compound	symmetry	system	functional	remark	result	experiment
LiMgLaPd2	No. 22	-	LDA	-	volume per atom 19.2 Å³/atom	-
Ta2CoAl3	No. 166	uniaxial strain ∥ [11-20]: -0.5%	r2SCAN+rVV10	-	density of states within about 0.2 eV of the Fermi energy 0.737 states/eV per atom; E_strained − E_unstrained 0.334 meV/atom; σ_uniaxial (tensile > 0) -1.511 GPa	-
ZrIr2In	No. 225	-	r2SCAN+rVV10	-	formation energy from the elements -0.66 eV per atom	-
NbRu3	Pmm2	-	HSE	doubtful: it includes the strain energy of another functional's geometry	structural energy difference relative to the P63/mmc form 78.54 meV/atom	-
TaIrSi	No. 216	-0.75% isotropic strain within the (001) plane	AK13	-	computed smallest valence-to-conduction band gap at the same k-point 1.541 eV	-
chalcostibite CuSbS2	No. 62	uniaxial strain ∥ [100]: +3.6%	r2SCAN+D3(BJ)	-	volume per atom 20.8 Å³/atom	unstrained CuSbS2 (Pnma): volume 20.70 Å³/atom (diffraction)
Cd2Fe3Si	No. 166	+2.4% isotropic strain within the (0001) plane	HSE	without LO-TO splitting	maximum zone-center phonon frequency (no LO-TO splitting) 390 1/cm	-
Mg3In2O6	No. 160	-	LDA	-	electron effective mass m* 0.27 mₑ	-